- Ba2AlSbS5 in Pnma, No. 62: HSEsol computed least direct gap 3.43 eV, computed band gap with spin-orbit coupling 3.15 eV, density 4.09 g/cm³, energy above competing phases -27 meV/atom [experiment: band gap 2.57 eV (powder, 295 K, diffuse reflectance)]
- Sc6Ge7Br14Cl18 in P1, No. 1: hybrid DFT (HSE06) computed least direct gap 3.33 eV, computed band gap with spin-orbit coupling 3.28 eV
- pyrite-type MgSe2: DFT (r2SCAN) computed least direct gap 2.17 eV
- Na3Ga3Te2O12 in Ia-3d, No. 230: hybrid DFT (HSE06) computed least direct gap 4.00 eV
- Ba6Sr4V6O25 in P3, No. 143: hybrid DFT (HSE06) computed least direct gap 3.67 eV
- Bi4Ru6O19 in P1, No. 1: hybrid DFT (HSE06) computed least direct gap 0.92 eV
- MgBeTe2 in I-42d: hybrid DFT (HSE06) computed least direct gap 2.90 eV, computed band gap with spin-orbit coupling 2.62 eV
- ordered GaSb0.2As0.8 in Cmc2_1, No. 36: hybrid DFT (HSE06) computed least direct gap 0.51 eV, computed band gap with spin-orbit coupling 0.46 eV
- Be2InTaN4 in I-42m, No. 121: hybrid DFT (HSE06) computed least direct gap 4.57 eV, computed band gap with spin-orbit coupling 3.61 eV
- LaCo4Si3P9 in R3, No. 146: hybrid DFT (HSE06) computed least direct gap 0.08 eV, computed band gap with spin-orbit coupling 0.08 eV
- Pb2GeO6 in P4_2/mnm, No. 136: hybrid DFT (HSE06) computed least direct gap 0.66 eV
- Pb2Y2O7 in Fd-3m: hybrid DFT (HSE06) computed least direct gap 2.42 eV, density 7.80 g/cm³, energy above competing phases -21 meV/atom
- CdSnN2 in Pna21: hybrid DFT (HSE06) computed least direct gap 0.82 eV, computed band gap with spin-orbit coupling 0.82 eV
- AlB3C3N2 in Aem2, No. 39: hybrid DFT (HSE06) computed least direct gap 1.77 eV
- MgZr2O5 in C2/c, No. 15: hybrid DFT (HSE06) computed least direct gap 6.06 eV, computed band gap with spin-orbit coupling 5.89 eV
- Li2MgSiS4 in Pmn2_1, No. 31: hybrid DFT (HSE06) computed least direct gap 4.49 eV
- LaBS3 in Pna2_1, No. 33: hybrid DFT (HSE06) computed least direct gap 3.49 eV [experiment: band gap 3.18 eV]
- Na2Si2O5 in Pbcm, No. 57: hybrid DFT (HSE06) computed least direct gap 6.42 eV
- pyrochlore Ca2Sb2O7: hybrid DFT (HSE06) computed least direct gap 1.44 eV
- La2BiInO7 in Imma, No. 74: hybrid DFT (HSE06) computed least direct gap 2.15 eV, computed band gap with spin-orbit coupling 2.18 eV
- CaPbFeAlO5 in P2_12_12_1, No. 19: r2SCAN+U computed least direct gap 2.44 eV
- SnO2 in P2_1/c, No. 14: hybrid DFT (HSE06) computed least direct gap 3.11 eV [experiment: SnO2 (P42/mnm): band gap 3.6 eV (300 K, optical)]
- Ca4NiO6 in R-3c: hybrid DFT (HSE06) computed least direct gap 3.04 eV
- Zn3In2O6 in P2_1/m, No. 11: hybrid DFT (HSE06) computed least direct gap 2.41 eV, computed band gap with spin-orbit coupling 2.38 eV [experiment: Zn3In2O6 (lamellar, wurtzite-type ZnO slabs interspersed with InO3 lamella, R-3m): band gap 2.6 eV]